Formula; Symmetry; Theory; Calculated energy gap [eV]; experiment
ternary skutterudite Ge3Ir2S3; R-3; HSE06; 1.58; -
Al5O6(BO3); Cmc21; HSE06; 6.81; -
GeAsSe; Pnna; HSE06; 2.27; -
tetragonal Sr10MnRu4O20; I4/mmm; HSE06; 0.00; -
tetragonal AgMg2InTe4; I-42m; HSE06; 2.06; -
SnP2S6; R3; HSE06; 2.16; band gap 2.3 eV (layered rhombohedral R3, single crystal, UV-Vis-NIR transmission)
orthorhombic CaTi2SnO6; Pmc2_1; HSE06; 2.53; -
rhombohedral Ba4Cd3Sn; R-3m; r2SCAN; 0.00; -
CuPt-ordered GaAlAs2; -; HSE06; 1.72; -
NaInS2; R-3m; HSE06; 2.80; band gap 2.3 eV
cubic Li3Bi; -; r2SCAN; 0.77; band gap 0.7 eV (thermal gap)
monoclinic K2Na2Gd4Nb2O13; C2/c; HSE06; 5.49; -